First-principles data

Task: estimate the r2SCAN meta-GGA result for tetragonal cadmium lead arsenide CdPbAs$_{2}$ (I-42d).
Answer: V/N 30.0 A^3/atom

Task: estimate the DFT (PBEsol) result for stannite Cu$_{2}$HgSnSe$_{4}$ (I-42m).
Answer: V/N 24.1 A^3/atom
As measured, it has a volume of 24.25 Å³/atom (diffraction).

Task: estimate the vdW-DF3-opt1 result for C49 hafnium disilicide (Cmcm) (at 16 GPa).
Answer: V/N 14.6 A^3/atom
In the lab, HfSi2 (Cmcm) at ambient pressure shows a volume of 16.23 Å³/atom (diffraction).

Q: What does r2SCAN meta-GGA give for Cd5Sn3Se8 (R-3m) (-1.5% biaxial strain in the (0001) plane)?
A: The V/N is 24.2 A^3/atom.